DFT results

When beta-BiKSe2 is calculated with r²SCAN0, the mean atomic volume is 30.2 Å^3/atom. In experiments on it, the volume is 30.22 Å³/atom (298 K, diffraction). We ran PET-OMat (a learned potential that was trained on PBE), at its own relaxed structure and not DFT's on orthorhombic Ru2Si3 and found that its mean atomic volume is 14.0 Å^3/atom. When Ru2Si3 (Pbcn) is measured, the volume is 13.45 Å³/atom (diffraction).